Computed values

compound & space group & system & theory & result & lab value \\
\hline
MgAl2O4 spinel & Fd-3m & - & HSE06 & εs 7.9 & static permittivity 8.4 (spinel, single crystal, 100 Hz to 100 kHz) \\
Sr2CoTaO6 & Fm-3m, cubic & temperature: 300 & Boltzmann equation in r²SCAN+U & orientationally averaged κ_lat at 300 K from r2SCAN 7.42 W m-1 K-1 & - \\
Rb4HCl2 & R-3m & - & r²SCAN+rVV10 & average volume per atom 39.5 A^3/atom & - \\
MgAgAs-type YAuPb & - & - & r2SCAN & ρ_calc 10.43 g/cm³; decomposition energy (negative if stable) -108 meV per atom; crystal binding energy relative to isolated atoms 4.28 eV/atom; density of states at the Fermi level 0.03 per eV per atom & - \\
SrAu2GaSi & P4/nmm, tetragonal & - & PBEsol with the coupling to phonons & Sommerfeld constant γ 7.80 mJ/(mol K²) & - \\
ZrBeSi & P-6m2, hexagonal & - & r2SCAN & magnetic moment per atom 0.00 μ_B/atom & - \\
BaNi2P2 & I4/mmm, tetragonal & wavelength: 633, thickness: 10 & PBEsol, from the optical spectrum & ħω_p (Drude) 5.05 eV & - \\
Pd13Be3 & P1, triclinic & - & a learned potential, which relaxed it where DFT didn't & relaxed volume (MLIP only) 13.51 A^3/atom; formation energy of the structure optimised solely with a machine-learnt potential -0.199 eV/atom; energy above hull after MLIP-only relaxation 110 meV per atom & - \\
ThCr2Si2-type BaRh2As2 & I4/mmm & - & r2SCAN & r2SCAN electron-phonon resistivity at 300 K in the lowest-resistivity direction 36.94 μΩ-cm & - \\
K2TeI4 & P4/mmm & no spin & r2SCAN & ρ_calc 3.69 g/cm³; crystal binding energy relative to isolated atoms 2.29 eV/atom & - \\
Na5Mg2AlF12 & R3 & - & r2SCAN & εs 6.8 & - \\
SrBeO2 & Cmce, orthorhombic & - & r2SCAN & computed bandgap 5.20 eV & - \\
Hf2BN & R-3m, rhombohedral & - & PBEsol & phonon-limited resistivity along the most conductive direction at 300 K 16.95 μΩ-cm; maximum-to-minimum directional resistivity ratio 1.81; ρph(77 K) from Ziman's resistivity formula 1.96 μΩ-cm; temperature coefficient of the phonon-limited resistivity at 300 K 0.46 % per K; Drude transport lifetime τtr at T = 300 K 20.3 fs; PBEsol plasma energy 3.48 eV & - \\
tristrontium uranate & P2_1/c, monoclinic & - & r2SCAN & ΔHf -3.35 eV/atom & Sr3UO6 (P21): formation enthalpy -3263.1 kJ/mol (298 K, from dissolution in 6.00 M HNO3, solution calorimetry) \\
Li4Mg2GaAl & P-4m2, tetragonal & - & r2SCAN & average volume per atom 17.6 A^3/atom & - \\
Rb3Cl2 & R-3m, rhombohedral & - & rev-vdW-DF2 & ΔHf -1.66 eV/atom & - \\
YPt2In & P6_3/mmc, hexagonal & wavelength: 633, thickness: 10 & PBEsol & smallest principal value of ħω_p 4.14 eV; intermediate-to-maximum principal plasma frequency ratio 1; optical reflectance for 633 nm light 50 %; −ε1/ε2 at 633 nm 0.17; lightness L* 75; a* (+ red, − green) 0.00 & - \\
α-NaVO2 & - & - & r²SCAN+U & average volume per atom 10.4 A^3/atom & - \\
elpasolite Rb2NaYF6 & Fm-3m & - & HSE06 & optical permittivity ε_opt 1.98; lowest Γ-point optical vibrational wavenumber -49 cm^-1; highest Γ-point phonon frequency including LO–TO splitting 492 cm^-1 & - \\
Ca4CdO5 & P4/nmm, tetragonal & - & r2SCAN & magnetic moment per atom 0.00 μ_B/atom & - \\
CaPd3In2 & P6mm, hexagonal & - & phonons alone in r²SCAN, at 300 K & electron MFP at 300 K from r²SCAN 22.3 nm & - \\
protoenstatite (magnesium metasilicate) & - & - & r2SCAN & average volume per atom 10.7 A^3/atom & volume 11.19 Å³/atom (diffraction) \\
NaTl(IO3)2 & R3 & - & r²SCANh & computed lowest direct bandgap 4.40 eV; ρ_calc 5.50 g/cm³ & - \\
Ti2W4Tc & I4/mmm, tetragonal & - & r2SCAN & phonon-limited resistivity along the most conductive direction at 300 K 7.94 μΩ-cm; maximum-to-minimum directional resistivity ratio 2.41; Ziman resistivity ρe-ph at T = 77 K (r²SCAN) 1.23 μΩ-cm; r2SCAN relative temperature coefficient of the electron-phonon resistivity, d(ln ρ)/dT, at 300 K 0.38 % per K; electron transport lifetime τtr at 300 K (Drude model, r2SCAN) 15.9 fs; r2SCAN plasma frequency 5.59 eV & - \\